Within DFT (PBE), Mg6SbAs3 (space group Cm) is found to have a theoretical widest gap in the density of states around EF of 0.607 eV and a theoretical occupied-unoccupied gap of 0.607 eV.

hexagonal InGaO3 (space group P6_3/mmc) was studied in PBE+D3(BJ), where its theoretical widest gap in the density of states around EF equals 1.522 eV and its theoretical occupied-unoccupied gap equals 1.522 eV. Experiment gives InGaO3 (β-Ga2O3 type, C2/m) a band gap of 3.3 eV (approximate).

Within PBE+D3, a Sn-for-Sb substitution (Sn_Sb) (4-fold site) in B2AlAsSb2 (space group P3m1) (1 in 8) is found to have a theoretical widest gap in the density of states around EF of 0.418 eV and a theoretical occupied-unoccupied gap of 0.000 eV.

A neutral vacancy on the P sublattice (V_P) in AsPS3 (space group P2_1/c) (40-atom cell) was studied in B3LYP (remark: doubtful), where its theoretical widest gap in the density of states around EF equals 1.483 eV.

A N-for-O substitution (N_O) (6-fold site) in A-type Y2O3 (5.56% N) was studied in vdW-DF-C09, where its theoretical widest gap in the density of states around EF equals 2.963 eV and its theoretical occupied-unoccupied gap equals 0.040 eV. In the lab, undoped Y2O3 (Ia-3) shows a band gap of 5.6 eV (approximate).

A neutral vacancy on the S sublattice (V_S) in RbYS2 (space group R-3m) (28-atom cell) was studied in HSE06 hybrid DFT, where its theoretical widest gap in the density of states around EF equals 2.729 eV, its theoretical occupied-unoccupied gap equals 0.601 eV, its total spin magnetic moment of the cell equals 0.000 μ_B and its maximum local spin moment equals 0.000 μ_B. In experiments on RbYS2 (R-3m), the band gap is 4.04 eV (doped, band edge in photoluminescence excitation).

Within DFT (PBE), ZrOS (space group P213) is found to have a theoretical widest gap in the density of states around EF of 2.375 eV and a theoretical occupied-unoccupied gap of 2.375 eV.

A neutral O interstitial in Eu3Sb5O12 (space group I-43m) (40-atom cell) was studied in HSE06 hybrid DFT (remark: doubtful), where its theoretical widest gap in the density of states around EF equals 1.848 eV.